rock-salt hafnium nitride (space group Fm-3m, #225) by PBEsol → E_form -1.95 eV atom⁻¹ [experiment: formation enthalpy -1.91 eV/atom (B1, 298 K)]
tetragonal tungsten trioxide (space group P4/ncc, #130) by PBE → calculated E_gap 0.79 eV [experiment: WO3 (phase not stated): band gap 2.8 eV (indirect, approximate)]
Hf1 O6 Pb2 Sn1 (space group Pmm2, #25) by mBJ (remark: doubtful) → electron effective mass 0.47 mₑ
Al1 Ga1 P2 (space group R3m, #160), (0001) in-plane biaxial strain of -1.2% by CHGNet 0.3.0 (machine-learned potential) → strain energy 1.630 meV/atom, mean in-plane stress (negative in compression) -0.969 GPa
Al1 C3 Mo4 (space group P6₃/mmc, #194) by r²SCAN → E_form -0.04 eV atom⁻¹
As1 In4 N3 (space group P-43m, #215), +2.25% strain applied along the [111] axis by SCAN → volume 18.4 Å3/atom
P1 V1 Zr1 (space group Pnma, #62), (100) in-plane biaxial strain of -0.5% by PBE → N(E) within ~0.4 eV of EF 0.507 states/eV per atom
Fe5 Ni2 Pt3 (space group P4/mmm, #123), (100) in-plane biaxial strain of -3% by PBEsol → unit cell dimension c 17.41 Å, crystallographic density Dx 13.61 g/cm3, mean nearest-neighbour (NN) spacing 2.495 Å, shortest Ni–neighbor distance in the first coordination shell 2.432 Å, longest Ni–X distance (X = first-shell neighbor) 2.696 Å, out-of-plane strain normal to (100) 2.453 %
orthorhombic indium monosulfide by LDA → calculated E_gap 0.76 eV [experiment: band gap 2.11 eV (orthorhombic, single crystal, 10 K, optical absorption)]
Cd1 Mg2 S8 Zn5 (space group R3m, #160) by PET-OMat-S (machine-learned potential) → volume 21.6 Å3/atom
Al2 Mo1 (space group I4₁/amd, #141), (001) in-plane biaxial strain of -1% by PBEsol → N(E) within ~0.4 eV of EF 0.783 states/eV per atom
Ge1 O8 Si1 Zr2 (space group C2/m, #12) by r²SCAN → crystallographic density Dx 5.309 g/cm3, mean nearest-neighbour (NN) spacing 1.870 Å, cell length a 9.219 Å, cell parameter along the b axis 6.037 Å, unit cell dimension c 4.623 Å, cell angle beta (conventional cell) 91.42 °